First-principles data

Experimentally, NiP2 (C2/c) has a volume of 14.50 Å³/atom (diffraction). At the r2SCAN+rVV10 level, cubic nickel diphosphide (Pa-3) shows a volume of 13.3 Å³/atom.
According to r2SCAN, for the best-conducting or the mean polarisation, orthorhombic CdMgLi (Cmcm) has an energy of the lowest plasmon for the best-conducting or the mean polarisation of 9.87 eV.
At the r2SCAN+rVV10 level, tetragonal MgRb2Cl4 (I4/mmm) shows a volume of 28.2 Å³/atom.
In the lab, CuTlSe2 (I-42d) shows a formation enthalpy of -97.91 kJ/mol (298 K, EMF with Cu4RbCl3I2 solid electrolyte). According to r2SCAN+rVV10, chalcopyrite CuTlSe2 has an energy of formation of -0.28 eV/atom.